Q: What does GW (G0W0@HSE06) give for trigonal Cs3Bi2Cl9 in P-3m1 (start: HSE06)?
A: The calculated band-gap energy is 5.34 eV.
Experimentally, Cs3Bi2Cl9 (Pnma) has an optical gap of 3.28 eV (spectroscopic ellipsometry).

Task: estimate the HSE06 hybrid DFT result for C1 Cs3 N1 O1 in R3c.
Answer: calculated band-gap energy 2.25 eV

Task: estimate the DFT (PBE) result for Gd4Pt5 in P-62m.
Answer: calculated band-gap energy 0.00 eV

Q: What does an optimally tuned hybrid with spin-orbit coupling give for CsK2Lu3O6 in C2/m?
A: The calculated band-gap energy is 5.57 eV.

Task: estimate the DFT (PBE) result for Na3NbSe4 in Cmc21.
Answer: calculated band-gap energy 1.35 eV

Q: What does r2SCAN meta-GGA give for ZrMn6Sn4Ge2 in P6/mmm?
A: The calculated band-gap energy is 0.00 eV.

Task: estimate the r2SCAN meta-GGA result for Mo6 S6 Se2 Sn1 in R-3.
Answer: calculated band-gap energy 0.00 eV
When it is measured, the band gap is 0 eV (a metal, no gap).

Q: What does r2SCAN meta-GGA give for NaFe2Al3O9 in P-3?
A: The calculated band-gap energy is 1.02 eV.